compound & symmetry & system & method & remark & result & expt. \\
\hline
HfTeH$_2$ & R$\bar{3}$m & - & HSE06+D3(BJ) & - & electron effective mass m* 0.34 m_0 & - \\
SrIn$_2$I$_4$ & C2/m & - & rVV10 & - & enthalpy of formation -1.30 eV per atom & - \\
AgCuZnSiSe$_4$ & I$\bar{4}$ & under biaxial strain of +1% in the (100) plane & PBEsol & without LO-TO splitting & highest-frequency Γ mode without LO–TO splitting 391 cm^-1 & - \\
ZnS & P3m1 & under biaxial strain of -2% in the (11$\bar{2}$0) plane & PBEsol & - & volume 18.8 Å3/atom & unstrained ZnS (16-layer polytype, P63mc): volume = 19.78 Å³/atom (diffraction) \\
Ti2Pt2GeSi & P-4m2 & - & HSE12s & - & volume 16.9 Å3/atom & - \\
SbAl3BAs5 & R3m & - & vdW-DF-cx & - & density of electronic states g(E) within roughly 0.2 eV on either side of the Fermi level 0.328 states/eV per atom & - \\
ordered InSb$_{0.75}$P$_{0.25}$ & Cm & -1% strain applied along the [001] axis & PBEsol & - & elastic strain energy 0.496 meV per atom; axial stress under uniaxial loading (tensile positive) -0.536 GPa & - \\
Lu$_2$Si$_2$O$_7$ & P2$_1$/c & - & PBEsol & - & electron effective mass m* 0.44 m_0 & - \\
Cr3Si & Pm-3n & -1.2% biaxial strain in the (001) plane & PET-OMat-S (machine-learned potential) & - & volume 11.3 Å3/atom & unstrained Cr3Si (Pm-3n): volume = 11.81 Å³/atom (diffraction) \\
In & I4/mmm & - & PBEsol & - & volume 25.8 Å3/atom & volume = 26.02 Å³/atom (diffraction) \\
Cu$_2$CdGeS$_2$Te$_2$ & Fmm2 & - & HSE06 & - & enthalpy of formation -0.37 eV per atom & - \\
KH2I & Pmmn & - & PBEsol & - & electron effective mass m* 0.49 m_0 & - \\
LaY3C8 & Immm & - & TPSS & doubtful: it includes the strain energy of another functional's geometry & enthalpy of formation -0.41 eV per atom & - \\
CaMgS2O8 & R-3 & - & r2SCAN+D3(BJ) & - & electron effective mass m* 1.60 m_0 & - \\
CuAl2-type AgIn$_2$ & - & under biaxial strain of -4.5% in the (110) plane & vdW-DF-cx & doubtful & elastic strain energy 21.00 meV per atom & - \\
Zr$_2$MoAu & P4/mmm & - & PBEsol+DMFT & - & largest lasting magnetic moment of any d shell in the paramagnetic regime 0.103 μ_B; highest instantaneous on-site magnetic moment of the d electrons 1.704 μ_B; effective mass enhancement 1.040 & - \\
half-Heusler HfPtGe & F-43m & at 15 GPa & PET-OMat-S (machine-learned potential) & - & volume 18.0 Å3/atom & - \\
InVO$_4$-V & - & under biaxial strain of -1.5% in the (001) plane & r2SCAN & - & longest In–neighbour distance in the first coordination sphere 2.259 Å; strain perpendicular to the (001) plane 1.279 % & - \\
CsCuClI & Cmcm & - & MACE-MPA-0 (machine-learned potential) & - & Debye temperature from elastic wave velocities 128.4 K & - \\
WNi$_2$ & P6/mmm & - & r2SCAN & - & enthalpy of formation 0.00 eV per atom & - \\
Ga$_3$BAsBi$_3$ & Cm & - & PET-OMAD-S (machine-learned potential) & - & Hill-averaged shear modulus G$_H$ 24.70 GPa; E$_{VRH}$ 63.91 GPa; frequency of the highest optical mode at Γ in the computed cell 529.7 cm^-1; excess enthalpy over a mechanical mixture of I$\bar{4}$2m Ga$_4$AsBi$_3$ and I$\bar{4}$2m B$_4$AsBi$_3$ 34.77 meV per atom; Poisson's ratio (Hill) 0.293; v$_L$ (polycrystal) 3.396 km s⁻¹ & - \\
Ti$_2$S & P$\bar{3}$m1 & at the lattice parameters of Zr$_2$S & r2SCAN-L & - & calculated VBM–CBM gap 0.00 eV & unstrained Ti2S (Pnnm): band gap = 0 eV (metallic, no gap) \\
ordered CuSn$_{0.5}$Ge$_{0.5}$P$_2$ & I$\bar{4}$ & - & BEEF-vdW & - & enthalpy of formation -0.01 eV per atom & - \\
Ti$_2$Sn$_3$S$_7$Se$_3$ & P3m1 & +0.75% strain applied along the [11$\bar{2}$0] axis & rVV10 & doubtful: the cells may differ in a second way, such as a distortion that only some of them made, so their differences needn't come from the stated change & elastic strain energy 0.324 meV per atom & - \\
Al$_4$NP$_2$As & Pmm2 & +1% strain applied along the [001] axis & HISS+SOC & - & calculated smallest direct gap 1.796 eV & - \\
CoMn$_3$B$_2$ & Fmm2 & - & MACE-MPA-0 (machine-learned potential) & - & B$_0$ 224 GPa & - \\
Er$_2$SbSe & R$\bar{3}$m & - & PBEsol & - & net magnetic moment μ 1.25 Bohr magnetons per atom & - \\
KZrNO$_5$ & C2/c & - & r2SCAN & - & calculated smallest direct gap 3.369 eV & - \\
LiBaAs & P6$_3$/mmc & - & PBEsol & - & enthalpy of formation -1.00 eV per atom & - \\
C$_3$IN & P2$_1$/m & - & r2SCAN+D3(BJ) & without LO-TO splitting & highest-frequency Γ mode without LO–TO splitting 2290 cm^-1 & - \\
cubic vacancy-ordered double perovskite Rb$_2$TeI$_6$ & - & - & HSE06 & - & calculated VBM–CBM gap 1.98 eV & Rb2TeI6 (P4/mnc): optical gap = 1.43 eV (optical) \\
InGa$_5$AlP$_7$ & R3m & at the lattice parameters of InGa$_5$AlAs$_7$ & HSE06 & - & calculated smallest direct gap 1.459 eV & - \\